First-principles data

We ran HSE06 on Sc$_{5}$ZrRh$_{6}$(010) surface (Cmmm, no. 65) (20.2 Å thick film) and found that its calculated band gap is 0.00 eV.

We ran B3PW91 on LaLuO2Te (I4mm) and found that its calculated band gap is 2.52 eV.

We ran HSE12s on Zr$_{2}$TiCo$_{2}$Si$_{3}$ (Cmc2$_{1}$, no. 36) and found that its calculated band gap is 0.00 eV.

We ran HSEsol on Fe$_{4}$Co (Fmmm, no. 69) and found that its calculated band gap is 0.00 eV.

We ran HSEsol+SOC on IrRh$_{3}$(110) surface (Pmmm, no. 47) (10.9 Å thick film) and found that its calculated band gap is 0.00 eV.

When BaIn$_{4}$Ge$_{2}$ (P4$_{2}$/mnm, no. 136) is calculated with HSE06, the calculated band gap is 0.00 eV.

We ran r²SCAN on PbGe3O8 (P2) and found that its calculated band gap is 1.36 eV.

When SnGe6Si (I-4) is calculated with PBEsol, the calculated band gap is 0.00 eV.

When Hf$_{2}$ZrIrAu$_{2}$Al$_{3}$(010) surface (Amm2, no. 38) (17.5 Å thick film) is calculated with HSE06, the calculated band gap is 0.00 eV.

When EuPd$_{3}$(111) surface (Pm-3m, no. 221) (7.1 Å thick film) is calculated with HSEsol, the calculated band gap is 0.00 eV.

When SrSnF$_{6}$(001) surface (Fm-3m, no. 225) (13.1 Å thick film) is calculated with HSE06, the calculated band gap is 7.49 eV.

Experiment gives SrCaTa2N2O4 (alloy, I4/mcm) a band gap of 2.35 eV (diffuse reflectance). When SrCaTa$_{2}$N$_{2}$O$_{4}$ (Pm, no. 6) is calculated with HSE06, the calculated band gap is 2.27 eV.

We ran HSE06 on CrNi$_{5}$ (P-62m, no. 189) and found that its calculated band gap is 0.00 eV.

We ran HSE12s on NaRhS$_{2}$ (P-3m1, no. 164) and found that its calculated band gap is 2.36 eV.

We ran HSE06 on the (10-10) surface of Ca3PdAl3Ge2 (P-62m) (12.0 Å film) and found that its calculated band gap is 0.00 eV.

When Hf$_{2}$Ti$_{2}$SnS$_{10}$ (C2/m, no. 12) is calculated with rev-vdW-DF2, the calculated band gap is 0.40 eV.